RuCo5Ni (Cm), +1.2% uniaxial strain along [010] | DFT-PBE | DOS near E_F (about ±0.2 eV) 1.425 states/eV per atom | DOS spin polarization near E_F -41.03 % | maximum site-projected spin moment 1.806 μ_B | strain energy 1.283 meV/atom | uniaxial tensile stress (negative in compression) 2.921 GPa
monoclinic ordered CoGe0.4Si0.6 (C2/m, no. 12) | DFT-r2SCAN (remark: doubtful: it relaxed to a cell whose proportions differ from the given one's by over 8%) | DOS near E_F (about ±0.2 eV) 0.210 states/eV per atom | DOS spin polarization near E_F 15.32 % | maximum site-projected spin moment 0.987 μ_B
TmCd (Pm-3m) | DFT-PBE (remark: doubtful: the average over energy may be far from the value at the Fermi level itself, and can even change the other way) | DOS near E_F (about ±0.2 eV) 4.065 states/eV per atom | mean Fermi velocity ⟨v_F⟩ 0.988 10⁵ m/s | DOS spin polarization near E_F -84.96 %
L10 NiFe (P4/mmm, no. 123) | DFT-PBE | DOS near E_F (about ±0.2 eV) 0.638 states/eV per atom | mean Fermi velocity ⟨v_F⟩ 4.685 10⁵ m/s | DOS spin polarization near E_F -44.29 % | maximum site-projected spin moment 2.633 μ_B [experimental value: Fe0.5Ni0.5 (alloy, Fm-3m): ordered moment 2.6 μB (for Fe, neutron diffraction and magnetometry)]
δ′-NbN (P63/mmc), +2.4% uniaxial strain along [0001], other dimensions held | DFT-PBEsol | DOS near E_F (about ±0.2 eV) 0.198 states/eV per atom | mean Fermi velocity ⟨v_F⟩ 4.298 10⁵ m/s | strain energy 11.61 meV/atom | uniaxial tensile stress (negative in compression) 14.94 GPa
orthorhombic ruthenium diboride, uniaxial strain ε = -2.4% along [100] | revPBE | DOS near E_F (about ±0.2 eV) 0.194 states/eV per atom
monoclinic ordered Ta0.75Nb0.25C (C2/m, no. 12), +2% (001) biaxial strain | DFT (LDA) | DOS near E_F (about ±0.2 eV) 0.336 states/eV per atom | strain energy 19.71 meV/atom | mean in-plane stress (negative in compression) 14.06 GPa
trigonal ScBP2 (P-3m1, no. 164) | optB88-vdW | DOS near E_F (about ±0.2 eV) 0.259 states/eV per atom
orthorhombic MnCoPdNi (Pmm2, no. 25) | DFT-r2SCAN | DOS near E_F (about ±0.2 eV) 0.498 states/eV per atom | mean Fermi velocity ⟨v_F⟩ 4.561 10⁵ m/s | DOS spin polarization near E_F -42.93 % | maximum site-projected spin moment 3.850 μ_B
tetragonal silver gallate (AgGaO2) (P4/mmm, no. 123) | DFT (LDA) (remark: doubtful) | DOS near E_F (about ±0.2 eV) 0.235 states/eV per atom
rock-salt lanthanum monosulphide | DFT-PBEsol | DOS near E_F (about ±0.2 eV) 0.547 states/eV per atom | mean Fermi velocity ⟨v_F⟩ 7.215 10⁵ m/s | Hill shear modulus 43.33 GPa | E_VRH 112.1 GPa | C11 221.9 GPa | C12 24.66 GPa
cubic cobalt metal (Co) (Fm-3m, no. 225) | DFT-PBE | DOS near E_F (about ±0.2 eV) 1.192 states/eV per atom | mean Fermi velocity ⟨v_F⟩ 3.674 10⁵ m/s | DOS spin polarization near E_F -74.50 % | Hill shear modulus 99.77 GPa | E_VRH 258.4 GPa | C11 287.4 GPa [experimental value: Young's modulus 199.7 GPa (β (fcc), 298 K), C11 225 GPa (298 K); Co (P63/mmc): shear modulus 80 GPa (298 K)]
orthorhombic NbMoO5 (Amm2, no. 38), uniaxial strain ε = -1% along [001] | DFT-PBEsol | DOS near E_F (about ±0.2 eV) 0.298 states/eV per atom | DOS spin polarization near E_F 28.53 % | maximum site-projected spin moment 0.456 μ_B | strain energy 1.011 meV/atom | uniaxial tensile stress (negative in compression) -1.590 GPa
monoclinic ordered Hf0.4Ti0.6N (C2/m, no. 12) | DFT-PBEsol | DOS near E_F (about ±0.2 eV) 0.385 states/eV per atom
monoclinic Na4RuPtSb4 (C2/m, no. 12), uniaxial strain ε = +2.25% along [010] | DFT-r2SCAN | DOS near E_F (about ±0.2 eV) 0.343 states/eV per atom
monoclinic Si5C3 (Pm, no. 6), under an applied pressure of 12 GPa | vdW-DF2 | DOS near E_F (about ±0.2 eV) 0.225 states/eV per atom
tetragonal tungsten mononitride (WN) (I4/mmm, no. 139) | DFT-PBE | DOS near E_F (about ±0.2 eV) 0.397 states/eV per atom | mean Fermi velocity ⟨v_F⟩ 3.583 10⁵ m/s
Ca2VPtO6 (C2/m) | DFT-PBEsol | DOS near E_F (about ±0.2 eV) 0.283 states/eV per atom | DOS spin polarization near E_F 88.12 % | maximum site-projected spin moment 0.888 μ_B
cubic CdNi3O4 (Pm-3m, no. 221), uniaxial strain ε = -0.5% along [111] | DFT-PBEsol (remark: doubtful) | DOS near E_F (about ±0.2 eV) 0.845 states/eV per atom | DOS spin polarization near E_F -14.03 % | maximum site-projected spin moment 0.446 μ_B | strain energy 0.081 meV/atom
tetragonal CaHfAg2Sn4 (P4/mmm, no. 123), -1.5% [110] uniaxial strain, lateral dimensions fixed | RPBE | DOS near E_F (about ±0.2 eV) 0.409 states/eV per atom
TaWS2Se2 (P3m1) | r2SCAN+rVV10 | DOS near E_F (about ±0.2 eV) 0.408 states/eV per atom
rhombohedral MnWF6 (R-3, no. 148), -1.6% (0001) biaxial strain | DFT-PBE | DOS near E_F (about ±0.2 eV) 0.817 states/eV per atom | DOS spin polarization near E_F -100 % | maximum site-projected spin moment 4.517 μ_B
cubic HfTa3C4 (Pm-3m, no. 221), using the Ta3NbC4 cell parameters | DFT (LDA) | DOS near E_F (about ±0.2 eV) 0.281 states/eV per atom
MnP-type platinum monosilicide | DFT-PBEsol | DOS near E_F (about ±0.2 eV) 0.234 states/eV per atom
orthorhombic FePtB2 (Imma, no. 74), using the FeNiB2 cell parameters | DFT-PBEsol | DOS near E_F (about ±0.2 eV) 0.498 states/eV per atom | DOS spin polarization near E_F -35.00 % | maximum site-projected spin moment 0.519 μ_B
rhombohedral ordered Sn0.2Ge0.4Si0.4 (R3m, no. 160) | DFT-PBE | DOS near E_F (about ±0.2 eV) 0.051 states/eV per atom
rock-salt vanadium mononitride | DFT-PBE | DOS near E_F (about ±0.2 eV) 0.882 states/eV per atom | mean Fermi velocity ⟨v_F⟩ 4.219 10⁵ m/s
ZrTa3Si4 (Pm), +1.8% shear strain between [001] and [010] | DFT-PBEsol | DOS near E_F (about ±0.2 eV) 0.490 states/eV per atom | strain energy 2.232 meV/atom | tangential stress 2.562 GPa
cubic Zn4OsN4 (P-43m, no. 215) | LAK | DOS near E_F (about ±0.2 eV) 0.336 states/eV per atom
tetragonal TaVTe8 (P422, no. 89), +3.6% (110) biaxial strain | DFT-PBE | DOS near E_F (about ±0.2 eV) 0.282 states/eV per atom | DOS spin polarization near E_F -5.64 % | maximum site-projected spin moment 1.018 μ_B | strain energy 15.60 meV/atom | mean in-plane stress (negative in compression) 2.177 GPa
orthorhombic RuCuBC (Amm2, no. 38), using the CoCuBC cell parameters | DFT-PBEsol | DOS near E_F (about ±0.2 eV) 0.361 states/eV per atom | mean Fermi velocity ⟨v_F⟩ 3.942 10⁵ m/s
LaTe (Fm-3m), on the lattice of CeTe | DFT-PBE | DOS near E_F (about ±0.2 eV) 0.630 states/eV per atom | mean Fermi velocity ⟨v_F⟩ 6.912 10⁵ m/s